Calculated properties

r²SCAN gives FeNbTa2Zr2 in C2/m an atomic volume of 18.6 Å^3/atom.
vdW-DF-cx gives a neutral vacancy on the manganese sublattice in GaMn2Cr in Fm-3m (32-atom supercell, referenced to the pure elements) (remark: doubtful: it includes the strain energy of another functional's geometry) an E_f of 1.02 eV.
SevenNet-0 (machine-learned potential) gives a neutral vacancy on the vanadium sublattice in Al2VNb in P4/mmm (32-atom supercell, referenced to the pure elements) an E_f of 0.71 eV.
PBEsol gives Heusler GaCo2V an atomic volume of 11.5 Å^3/atom. Experimentally, it has a volume of 12.08 Å³/atom (diffraction).
HSE06 gives InAu6Sb in Pmm2 a near-Fermi-level density of states (DOS, window half-width ≈ 0.4 eV) of 0.229 states/eV per atom.
rev-vdW-DF2 predicts that ordered OsOBr0.5Cl1.5 in C2 has a mixing energy relative to OsOCl2 and OsOBr2 in the Immm structure of 2.210 meV atom⁻¹.
PET-MAD-S 1.6+D3(BJ) (machine-learned potential) predicts that Rb2SiH5F (100) in I4mm (5.7 Å thick film) has a surface energy per unit area of 0.29 J/m2.
HSE06 gives ordered Ba0.5Ca0.5CuSi (11-20) in P-3m1 (4.1 Å thick film) (remark: doubtful: it includes the strain energy of another functional's geometry) a surface energy per unit area of 0.87 J/m2.